GGA-PBEsol predicts that chlorargyrite (silver monochloride) (remark: without LO-TO splitting) has a highest Γ-point phonon frequency of 117 cm^-1. As measured, it has a highest zone-centre phonon of 119 cm⁻¹ (25 K, far-infrared reflection).

GGA-PBE gives trigonal Ru2PtAg in No. 156 (+3% biaxial strain in (0001), no Poisson relaxation) a theoretical energy band gap of 0.00 eV.

GGA-PBEsol predicts that HfTiO4 in Pmn21 (-3% uniaxial strain along [010]) has a volume of 18.2 Å3/atom.

r²SCAN gives tetragonal ordered Sn0.5Ge0.5O2 in No. 113 a ΔHf of -1.80 eV atom⁻¹.

r²SCAN gives trigonal Al4ZrC4 in No. 164 (+4.5% shear, axes [11-20] and [0001]) a nearest-neighbor distance averaged over all atoms of 2.031 Å, a shortest center-to-vertex distance in the C coordination polyhedron of 1.918 Å and a maximum distance from C to its first-shell neighbors of 2.407 Å.

GGA-PBEsol predicts that tetragonal ordered Sc0.5In0.5N in No. 123 (remark: doubtful) has a static relative permittivity of 62.4.

PET-OMat-S (machine-learned potential) gives orthorhombic SnSi2Ge3 in No. 21 an incompressibility of 60 GPa.

HSE06@PBE predicts that orthorhombic lutetium orthoniobate (LuNbO4) in No. 26 has a theoretical energy band gap of 5.11 eV.

WC predicts that W5N6 in P63/mcm has a near-Fermi-level density of states (DOS, window half-width ≈ 0.4 eV) of 0.159 states/eV per atom.

GGA-PBE predicts that monoclinic Ag6STeCl2 in No. 5 has a theoretical energy band gap of 0.50 eV.

PET-OMat-S (machine-learned potential) predicts that K2NiF4-type SRO214 (uniaxially strained by -2% along [100]) has a volume of 13.9 Å3/atom. Experiment gives unstrained Sr2RuO4 (I4/mmm) a volume of 13.75 Å³/atom (diffraction).

PBE0@PBE gives Pb2MgSSe2 in Immm (+2% biaxial strain in the (010) plane) a theoretical smallest valence-to-conduction band gap at the same k-point of 2.119 eV.

GGA-PBE predicts that cubic ordered Cd0.75Hg0.25Te in No. 215 (under an applied pressure of 8 GPa) has a theoretical energy band gap of 0.71 eV. Experiment gives Cd0.75Hg0.25Te (alloy, F-43m) an optical gap of 1.15 eV (film, electrodeposited as x = 0.72, annealed at 300 C with Hg loss, optical absorption).

HSEsol gives orthorhombic Pb2TiSnO6 in No. 25 (under an applied pressure of 4 GPa) a theoretical smallest valence-to-conduction band gap at the same k-point of 3.550 eV.

GGA-PBEsol gives hexagonal CdCu5 in No. 191 a ΔHf of 0.10 eV atom⁻¹.

PBE+D3(BJ) predicts that trigonal NbMoS2Se2 in No. 156 has a calculated density of 5.958 g cm⁻³, a nearest-neighbor distance averaged over all atoms of 2.475 Å, a unit-cell parameter a of 3.286 Å, a cell parameter along the c axis of 12.25 Å and an avg. NN distance at the Nb site (6 neighbors) of 2.514 Å.